| crystal | symmetry | system | method | remark | result | expt. |
|---|---|---|---|---|---|---|
| L21 SnFeRu₂ | - | -1.2% isotropic strain within the (001) plane | DFT (LDA) | - | DOS within ~0.2 eV of EF 0.867 states/eV per atom; Fermi velocity averaged over the Fermi surface 2.922 10⁵ m/s; degree of spin polarisation around EF 35.33 %; largest on-site spin moment 2.923 μB | unstrained SnFeRu2 (Fm-3m): ordered moment 3.16 μB (for Fe, 15 K, neutron powder diffraction) |
| L12 Rh₃V | - | uniaxially strained by +2.4% along [001] | DFT-PBE | - | DOS within ~0.2 eV of EF 0.620 states/eV per atom; Fermi velocity averaged over the Fermi surface 4.696 10⁵ m/s | - |
| ZrNbN2 | P4/mmm | -3.6% biaxial strain in the (110) plane, other dimensions held | DFT-PBEsol | - | DOS within ~0.2 eV of EF 0.397 states/eV per atom; Fermi velocity averaged over the Fermi surface 8.852 10⁵ m/s | - |
| cubic ScNi | No. 221 | +3% isotropic strain within the (001) plane | DFT-PBEsol | doubtful: the k-mesh, or the interpolation on it, may be too coarse | DOS within ~0.2 eV of EF 0.686 states/eV per atom | - |
| tetragonal CuSr₂Cl₄I₂ | No. 139 | under an applied pressure of 1.5 GPa | r²SCAN+SOC | - | DOS within ~0.2 eV of EF 0.309 states/eV per atom | - |
| tetragonal Al₂CaSrO₆ | No. 123 | uniaxially strained by -0.75% along [001] | LDA (VWN) | - | DOS within ~0.2 eV of EF 0.643 states/eV per atom | - |
| 1T-PtSe2 | P-3m1 | -2.25% biaxial strain in the (0001) plane, other dimensions held | DFT (r2SCAN) | - | DOS within ~0.2 eV of EF 0.196 states/eV per atom; Fermi velocity averaged over the Fermi surface 4.839 10⁵ m/s | - |
| rhombohedral GaInAsSb | No. 160 | +3% isotropic strain within the (0001) plane | PBE+D3(BJ) | - | DOS within ~0.2 eV of EF 0.090 states/eV per atom | - |
| In2NAs | P3m1 | +1% biaxial strain in the (0001) plane, other dimensions held | DFT-PBE | - | DOS within ~0.2 eV of EF 0.203 states/eV per atom; ΔE vs. the undeformed cell 1.826 meV per atom; mean in-plane stress (negative in compression) 1.408 GPa | - |
| WV3Si2Ge2 | Pm | - | DFT (r2SCAN) | - | DOS within ~0.2 eV of EF 0.594 states/eV per atom | - |
| tetragonal CuSnO₂ | No. 99 | - | DFT-PBE | - | DOS within ~0.2 eV of EF 0.429 states/eV per atom; Fermi velocity averaged over the Fermi surface 3.312 10⁵ m/s | - |
| orthorhombic Ce₂SiGe | No. 31 | - | DFT (LDA) | - | DOS within ~0.2 eV of EF 2.929 states/eV per atom; degree of spin polarisation around EF 36.77 %; largest on-site spin moment 0.351 μB | - |
| RhCu2 | P-3m1 | - | DFT (LDA) | - | DOS within ~0.2 eV of EF 0.794 states/eV per atom; Fermi velocity averaged over the Fermi surface 3.928 10⁵ m/s | - |
| TiSSe | - | freestanding sheet, +1.2% equibiaxial in-plane strain | DFT-PBEsol | - | DOS within ~0.2 eV of EF 0.201 states/eV per atom | - |
| Nb₃Se₄S₂ | - | freestanding sheet | DFT (r2SCAN) | - | DOS within ~0.2 eV of EF 0.571 states/eV per atom | - |
| rutile-type PdF2 | P42/mnm | - | r²SCAN+rVV10 | - | DOS within ~0.2 eV of EF 0.784 states/eV per atom | - |
| orthorhombic Cr₃VC₄ | No. 47 | - | DFT (r2SCAN) | - | DOS within ~0.2 eV of EF 0.569 states/eV per atom; degree of spin polarisation around EF 53.70 %; largest on-site spin moment 1.850 μB | - |
| cubic AlHfCaSrO₆ | No. 216 | under biaxial strain of -4.5% in the (001) plane, other dimensions fixed | optB88-vdW | - | DOS within ~0.2 eV of EF 0.407 states/eV per atom | - |
| hexagonal AuMg₃ | No. 194 | - | DFT-PBE | doubtful | DOS within ~0.2 eV of EF 0.311 states/eV per atom | - |
| monoclinic Ti₃NbSi₃Ge | No. 6 | +4.5% [010]/[001] shear strain | DFT-PBEsol | - | DOS within ~0.2 eV of EF 0.598 states/eV per atom; ΔE vs. the undeformed cell 16.33 meV per atom; shear stress τ 7.816 GPa | - |
| cubic SnAuAg₂ | No. 225 | - | DFT-PBE | - | DOS within ~0.2 eV of EF 0.295 states/eV per atom; Fermi velocity averaged over the Fermi surface 10.78 10⁵ m/s | - |
| HfZrTiN3 | P3m1 | -1.5% biaxial strain in the (0001) plane | revPBE | doubtful: the k-mesh, or the interpolation on it, may be too coarse | DOS within ~0.2 eV of EF 0.336 states/eV per atom | - |
| trigonal Ga₂NP | No. 156 | - | r²SCAN+D3(BJ)-ATM | - | DOS within ~0.2 eV of EF 0.175 states/eV per atom | - |
| tetragonal AlCuAg | No. 107 | - | DFT (r2SCAN) | - | DOS within ~0.2 eV of EF 0.215 states/eV per atom; Fermi velocity averaged over the Fermi surface 11.52 10⁵ m/s | - |